Computed values

[PBE0+D3(BJ)] orthorhombic BaSrHfTiO₆ [Pmmm], -1% [001] uniaxial strain: theoretical smallest direct gap = 4.777 eV
[PBEsol0] CdHgSe2 [P-4m2], -0.5% biaxial strain in the (001) plane: theoretical smallest direct gap = 0.891 eV
[GFN1-xTB (tight binding)] trigonal Ti₃GeO₈ [P3m1], ε_biax = +2% in the (112̄0) plane: theoretical smallest direct gap = 3.147 eV
[HSE06@PBE] rhombohedral Li₂TaNbO₆ [R3̄], pressure: 4 GPa: theoretical smallest direct gap = 4.991 eV
[revPBE+D3(BJ)] tetragonal Cu₂ZnSnS₄ [I4̄], +4.5% [100] uniaxial strain, lateral dimensions fixed: theoretical smallest direct gap = 0.226 eV
[HSE06 hybrid DFT] rhombohedral Ag₂Ta₄O₁₁ [R3̄c], at the lattice parameters of Na₂Ta₄O₁₁: theoretical smallest direct gap = 4.163 eV [measured: unstrained Ag2Ta4O11 (R-3c): band gap = 3.9 eV (powder)]
[DFT (PBEsol)] tetragonal YNbO₄ [I4̄m2], at the lattice parameters of TiNbO₄: theoretical smallest direct gap = 2.487 eV [measured: unstrained YNbO4 (monoclinic fergusonite, C2/c): band gap = 4.56 eV (powder, 300 K, diffuse reflectance)]
[GLLB-SC] orthorhombic LiZnF₃ [Cmcm], pressure: 4 GPa: theoretical smallest direct gap = 8.241 eV
[GW (G0W0 from PBE)] w-BN [P6₃mc], ε_biax = +1.5% in the (0001) plane: theoretical smallest direct gap = 10.02 eV [measured: BN (hexagonal (layered), P63/mmc): smallest direct gap = 6.42 eV (film, 300 K, photocurrent excitation spectroscopy)]
[LDA (VWN)] hexagonal AlN [P6₃/mmc], pressure: 3 GPa: theoretical smallest direct gap = 2.677 eV [measured: AlN (F-43m): smallest direct gap = 5.93 eV (film, spectroscopic ellipsometry)]
[DFT (PBE)] rhombohedral MgCdSn₂O₆ [R3], biaxially strained by +3% in the (0001) plane, cell otherwise fixed: theoretical smallest direct gap = 1.328 eV
[rVV10] CrMo3O12 [Pm], +0.5% uniaxial strain along [010]: theoretical smallest direct gap = 1.363 eV
[DFT (PBE)] tetragonal RbCs₄F₃Br₂ [P4/mmm]: theoretical smallest direct gap = 4.146 eV
[DFT-LDA] W3MoSe8 [Imm2], +0.5% biaxial strain in the (001) plane: theoretical smallest direct gap = 1.271 eV
[DFT (PBEsol)] rhombohedral BiOF [R3̄m], ε_biax = -1.2% in the (0001) plane: theoretical smallest direct gap = 3.078 eV [measured: unstrained BiOF (P4/nmm): band gap = 3.64 eV (optical gap)]
[PBE0@PBE] rhombohedral PbMgS₂ [R3m]: theoretical smallest direct gap = 3.093 eV